Computed values

Crystal; Space group; Case; Functional; Remark; Result; expt.
aluminium antimonide; -; uniaxial strain ∥ [001]: -3%; PBEsol; without LO-TO splitting; maximum zone-center phonon frequency (no LO-TO splitting) 315 cm^-1; unstrained AlSb (F-43m): highest zone-centre phonon = 319 cm⁻¹ (infrared reststrahlen reflectivity)
cubic double perovskite strontium gallium tantalate; -; (110) biaxial strain, ε∥ = +3%, ε⊥ = 0; PBE; -; "total energy per atom referenced to zero strain 25.16 meV atom⁻¹; average in-plane normal stress (+ tensile, − compressive) 9.819 GPa"; -
Mg₃SnZn₂O₆; Cm; -; PBEsol; -; "mass per unit volume 4.493 g/cm3; avg. NN distance rNN 1.990 Å; a 17.42 Å; b-axis lattice constant 3.323 Å; c 5.345 Å; conventional-cell β 91.83 deg"; -
Zn2Mn2SeTe3; P3m1; -; PBE; -; "mass per unit volume 6.297 g/cm3; avg. NN distance rNN 2.819 Å; a 4.039 Å; c 13.11 Å; average distance from the Zn site to its first coordination shell 2.901 Å"; -
ordered In₀.₅Ga₀.₅N; P3m1; -; LDA; -; cell volume per atom 13 Å^3/atom; -
NbWS₂Se₂; P-6m2; -; PBE+D3(BJ); -; cell volume per atom 19 Å^3/atom; -
SnGe₂N₄; P2₁/m; -0.5% (100) biaxial strain; PBEsol; -; cell volume per atom 14 Å^3/atom; -
HfSi₅N₈; I-4; -; GFN1-xTB (tight binding); -; cell volume per atom 11 Å^3/atom; -
ordered Ga₀.₇₅Al₀.₂₅N; Pm; -; r²SCAN; -; compression modulus 201 GPa; -
Sc₂AlN₃; C2/c; -; PBEsol; -; "a 5.304 Å; b-axis lattice constant 9.269 Å; c 5.313 Å; mass per unit volume 4.271 g/cm3; avg. NN distance rNN 2.126 Å; conventional-cell β 108.9 deg"; -
K₂MnCoF₆; P4/mmm; uniaxial strain ∥ [100]: +2.4%; PBEsol; not the ground state; magnetic moment per atom 0.8 μB/atom; -
RuNbS₄; -; 2D form; PBE; -; workfunction 5.0 eV; -
lead monoselenide; Cmcm; -; rev-vdW-DF2; doubtful; direction-averaged hole mass mh (harmonic mean) 0.170 m_e; PbSe (Fm-3m): hole mass = 0.34 m_e (300 K)
B20 RuGe; -; at a pressure of 3 GPa; r²SCAN; -; cell volume per atom 14 Å^3/atom; -
ordered In₀.₄Ga₀.₆P₀.₆As₀.₄; Cm; -; PBE; -; lowest Γ-point phonon frequency excluding acoustic modes (imaginary reported as negative) 50.73 cm^-1; -
PtNi2; P-3m1; -; PBE; -; cell volume per atom 13 Å^3/atom; -